r2SCAN+rVV10 gives NiAs-type IrSn a volume per atom of 19.3 Å³/atom. In the lab, IrSn (P63/mmc) shows a volume of 19.05 Å³/atom (diffraction).
Boltzmann equation in PET-MAD, on a structure that the potential relaxed and DFT didn't, with K's mass set to 132.9 predicts that KCu2NbSe4 (Ama2, no. 40) (temperature: 300, mass of: K, mass: 132.9) has a relative coherence contribution to the lattice thermal conductivity at room temperature (BTE, machine-learned potential, mass of one element modified) of 25.01 %, a relative contribution of four-phonon processes to the scattering of heat-carrying modes at room temperature, from the Boltzmann transport equation with a machine-learned potential and one element's atomic mass modified of 18.7 %, a mean free path above which phonons carry half of the heat at room temperature (Boltzmann transport equation, machine-learned potential, altered mass for one element) of 3.0 nm, a lattice thermal conductivity along the a axis at room temperature from the Boltzmann transport equation using a machine learning interatomic potential, with the mass of one element altered of 0.28 W/mK, a b-axis lattice thermal conductivity κ_lat at room temperature with mass substitution on one element (machine-learned interatomic potential, phonon BTE) of 0.16 W/mK and a c-axis κL at room temperature (MLIP, phonon BTE, one element's mass modified) of 0.59 W/mK.
r2SCAN, with independent particles predicts that ZrTiAs2 (P-3m1, no. 164) has an optical constant k of the film at 365 nm of 2.19 and a film n at 365 nm of 2.79.
HSE06, with r2SCAN's spin-orbit correction gives Ba2PbO3 (P21/c) (wavelength: 355, thickness: 2000, diameter: 50, bias: 3, gap: HSE06, bands: semilocal) a computed bandgap of the photodiode absorber of 3.40 eV.
r2SCAN+U gives Ba2Cu(PO4)2 (C2/m) a computed minimum direct band gap of 2.51 eV.
r2SCAN+U gives AgCoF6 (P-1, no. 2) a Λ50 (r2SCAN+U phonon BTE, 300 K) of 16.0 nm and a four-phonon contribution to the total scattering rate of heat-carrying phonons at room temperature (BTE, r2SCAN+U) of 16.0 %.
r2SCAN+U gives CaFeF5 (P21/c, no. 14) a maximum atomic magnetic moment μ_max of 4.03 μ_B, a magnetisation μ0M of 0.00 T and a min(E_non-FM) − EFM of -36 meV per magnetic atom.
PBE0 predicts that CsCl-type calcium monotelluride has a formation enthalpy of -1.53 eV atom⁻¹. As measured, CaTe (B1, Fm-3m) has a formation enthalpy of -263.6 kJ/mol, or -1.366 eV/atom (298.15 K).
DFT (PBEsol) predicts that CoPt8 (I4/mmm) has a mean current spin polarization ⟨P⟩ (e-ph scattering only) of 41 %, a largest phonon-limited transport spin polarisation along any direction of 42 %, a magnitude of the mean phonon-limited current spin polarization of 41 % and an electron-phonon resistivity at room temperature along the direction of highest conductivity of 9.37 micro-ohm cm.
DFT (r2SCAN) predicts that the (10-10) surface of Gd6RuBi2 (P-62m) has a surface formation energy of 0.80 J m⁻².
HSE06+D3 predicts that SrPb2O3 (Pnma, no. 62) has a computed minimum direct band gap of 2.61 eV, a computed band gap with SOC of 2.51 eV, a density of 7.79 g cm⁻³ and an E_hull (compound itself excluded from the hull) of 19 meV per atom.
DFT (r2SCAN) gives the (010) surface of CsZnAuSe2 (Cmme) a surface formation energy of 0.21 J m⁻².
DFT (r2SCAN) predicts that NiSc7Br12 (R-3, no. 148) has a bulk modulus K of 27 GPa.
r2SCAN+rVV10 predicts that BiScS3 (R3c) has a volume per atom of 23.7 Å³/atom.
DFT (r2SCAN) predicts that Ti3AsN2 (P63/mmc, no. 194) has a hyperbolic bandwidth of 0.00 eV, a CIELAB chroma C*ab of 4, a CIE 1976 lightness (L*) of 84, a color coordinate a* of 3, a CIELAB yellow-blue coordinate b* of 3 and a smallest principal value of ħω_p of 4.26 eV.
r2SCAN+DMFT at 600 K with a fixed double counting, paramagnetic, with an assumed rate for phonons gives Fe2MnGa (P4/mmm, no. 123) a ρ_DMFT(600 K) of 127 micro-ohm cm and a thermopower at 600 K from DMFT of -2.4 uV/K.
r2SCAN+rVV10 predicts that the (310) surface of LaAl (Cmcm) has an E_vac − EF of 3.34 eV.
DFT (r2SCAN) predicts that SrPbTeO6 (P312) has a high-frequency dielectric constant ε∞ (r2SCAN) of 3.63.
DFT (r2SCAN) gives Co5Cu (Amm2, no. 38) a formation enthalpy of 0.08 eV atom⁻¹.
DFT (r2SCAN) predicts that Sc3Pt2In3 (P-62m, no. 189) has a hyperbolic bandwidth of 0.00 eV, a CIELAB chroma C*ab of 8, a CIE 1976 lightness (L*) of 80, a color coordinate a* of 0.00, a CIELAB yellow-blue coordinate b* of 8 and a smallest principal value of ħω_p of 3.16 eV.
r2SCAN+rVV10 predicts that LiSrSb2 (Pnma, no. 62) has a shear modulus G of 22 GPa and a Young modulus of 55 GPa.
r2SCAN fit to orders predicts that Mg2AlCr3S8 (R-3m) (transition: Néel) has a Néel temperature in the mean-field approximation from a fit to the energies of magnetic configurations of 169 K, a Curie-Weiss temperature from energy mapping of 132 K, a spin-wave bandwidth from exchange constants fitted to magnetic orderings of 48 meV and a magnon velocity vm by energy-mapping analysis of 2.9 km s⁻¹.
r2SCAN+rVV10 predicts that Sr3V2O8 (R-3m) has a density of 4.54 g cm⁻³, an E_hull (compound itself excluded from the hull) of -95 meV per atom and a cohesive energy of 6.14 eV atom⁻¹.
DFT (r2SCAN) predicts that Na2ZnSiTe4 (I-42m) has a bulk modulus K of 24 GPa.